rhombohedral Pb3Sn2S2Se3 in R3m, -0.5% (11-20) biaxial strain
functional: r2SCAN+rVV10
energy relative to the unstrained structure: 0.429 meV per atom
avg. in-plane stress (+ = tension): -0.519 GPa

monoclinic Zn4SSeTe2 in Cm, under uniaxial strain of +3% in the [010] direction
functional: Stillinger-Weber (force field)
energy relative to the unstrained structure: 6.556 meV per atom
uniaxial stress σ (positive in tension): 2.663 GPa

tetragonal CdTe in P42/mnm
functional: r2SCAN
remark: doubtful
κL (⊥ c, 300 K): 1.692 W m⁻¹ K⁻¹
experiment: CdTe (sphalerite, F-43m): thermal conductivity 5.85 W/(m K) (300 K)

tetragonal BaAuZn3 in I4mm
functional: HISS
remark: doubtful: it relaxed to a cell whose proportions differ from the given one's by over 8%
calculated band gap: 0.0 eV

AuGaSe2 in C2
functional: PBEsol
electron effective mass m*: 0.29 m0

B2 ScCu
functional: LDA
mean atomic volume: 16 Å3/atom
experiment: volume 17.26 Å³/atom (diffraction)

In3Al4P7 in R3m, +2.4% uniaxial strain along [1-100]
functional: r2SCAN
lowest zone-center optical phonon frequency (negative if imaginary): 38.66 cm^-1

tetragonal ordered Sc0.5Al0.5N in I41/amd, +1.5% (001) biaxial strain
functional: PBEsol
mean atomic volume: 10 Å3/atom

monoclinic Hf4NbVC6 in C2/m
functional: r2SCAN
mean distance d_avg of the 6 nearest atoms from the V site: 2.200 Å

tetragonal CsBeP in P4/nmm
functional: r2SCAN
crystal density: 3.860 g/cm^3
⟨dNN⟩: 2.649 Å
unit-cell parameter a: 3.921 Å
unit-cell edge length c: 9.674 Å
mean distance d_avg of the 4 nearest atoms from the Be site: 2.291 Å

orthorhombic MgZn3SSe3 in Pmm2
functional: MGGAC
calculated band gap: 3.0 eV

LaPtIrP2 in I-4m2
functional: PBEsol
electron-phonon resistivity at 300 K: 96 micro-ohm cm